DFT results

Calculations on orthorhombic Al₆Ga₂Co [Immm] with r2SCAN meta-GGA yield a volume of 17 Å³/atom.
Calculations on tetragonal GaIn₂AsSb₂ [I4̄m2] with r2SCAN meta-GGA yield a volume of 31 Å³/atom.
With r²SCANh+SOC, we obtain for MgHgZn2Se3S [Cm] a volume of 24 Å³/atom.
Calculations on CsH2PO4 [Fdd2] with HSE06 hybrid DFT yield a volume of 15 Å³/atom. Experiment gives CsH2PO4 (P21/m) a volume of 14.67 Å³/atom (diffraction).
With r2SCAN meta-GGA, we obtain for ZrPdNiSn [F-43m] a volume of 17 Å³/atom.
Calculations on orthorhombic Cu₂AgAu [Pmmm] with EAM (force field) yield a volume of 15 Å³/atom.
With GGA-PBEsol, we obtain for orthorhombic Pb₃In₃Cu₄Ti₆ [Amm2] a volume of 17 Å³/atom.
Calculations on orthorhombic CuAg₆ [Fmmm] with PET-OMat-S (machine-learned potential) yield a volume of 17 Å³/atom.